{"formula": "HfZrTi2Ni2Ru2", "sg": "P-4m2", "xc": "r²SCAN", "density of electronic states g(E) within roughly 0.2 eV on either side of the Fermi level [states/eV per atom]": 0.922, "Voigt–Reuss–Hill shear modulus [GPa]": 43.51, "VRH-averaged elastic modulus E [GPa]": 120.9, "C11 [GPa]": 252.1, "C12 [GPa]": 132.9, "C13 [GPa]": 163.6}
{"formula": "ordered PtSi₀.₅Sn₀.₅", "sg": "Fdd2", "xc": "r²SCAN", "atomic volume [Å^3/atom]": 17.8}
{"formula": "B19 TiPt", "case": "+1.5% uniaxial strain parallel to [010]", "xc": "r²SCAN", "atomic volume [Å^3/atom]": 15.6, "measured": "unstrained TiPt (Pm-3m): volume = 16.26 Å³/atom (diffraction)"}
{"formula": "KBa₂BiO₅", "sg": "Immm", "case": "(010) in-plane biaxial strain of -1.5%", "xc": "HSE", "remark": "doubtful", "harmonic mean of the directional hole effective masses [m_0]": 1.850}